Volume, by material and method

Nb5N6 (P63/mcm). Calculations give 10.73 Å³/atom with DFT (LDA), 11.18 Å³/atom with DFT (PBE) and 11.12 Å³/atom with DFT (r2SCAN). In the lab it is 11.02 Å³/atom (diffraction).

huntite-type TmAl3(BO3)4. Calculations give 8.89 Å³/atom with DFT (r2SCAN) and 8.84 Å³/atom with r²SCAN+rVV10. In the lab it is 8.96 Å³/atom (293 K, diffraction).

C6H2Cl3NO2 (P-1). Calculations give 13.84 Å³/atom with r²SCAN+rVV10. Measurements give 14.80 Å³/atom (293 K, diffraction).

C6H6CdN4O4 (P-1). Calculations give 10.49 Å³/atom with r²SCAN+rVV10. Measurements give 10.62 Å³/atom (223 K, diffraction).

Mn3Ta2O8 (I41/a). Calculations give 11.25 Å³/atom with DFT (LDA), 12.18 Å³/atom with DFT (PBE) and 12.51 Å³/atom with PBE+U. Measurements give 11.81 Å³/atom (100 K, diffraction).

C18H16BrS8 (P-1). Calculations give 11.75 Å³/atom with r²SCAN+rVV10. Experiment gives 12.35 Å³/atom (293 K, diffraction).

Cs2LiCr(CN)6 (P21/c). Calculations give 19.15 Å³/atom with DFT (r2SCAN). Experiment gives 19.45 Å³/atom (diffraction).

RbC10 (Im-3). Calculations give 11.77 Å³/atom with DFT (r2SCAN). In the lab it is 11.64 Å³/atom (diffraction).

NpCo2 (Fd-3m). Calculations give 12.71 Å³/atom with DFT (PBEsol), 12.42 Å³/atom with DFT (LDA) and 14.48 Å³/atom with MACE-MPA-0 (machine-learned potential). In the lab it is 14.56 Å³/atom (diffraction).

C6H5ON2Cl (P21/c). Calculations give 10.93 Å³/atom with HSE06+D3 and 10.49 Å³/atom with r²SCAN+rVV10. In the lab it is 11.26 Å³/atom (293 K, diffraction).

Rb2Ga2O(BO3)2 (P21/c). Calculations give 15.22 Å³/atom with DFT (r2SCAN). Experiment gives 15.22 Å³/atom (297 K, diffraction).

Ca3Ni8In4 (P63mc). Calculations give 16.81 Å³/atom with DFT (PBEsol), 17.14 Å³/atom with DFT (r2SCAN) and 16.91 Å³/atom with r²SCAN+rVV10. In the lab it is 17.55 Å³/atom (diffraction).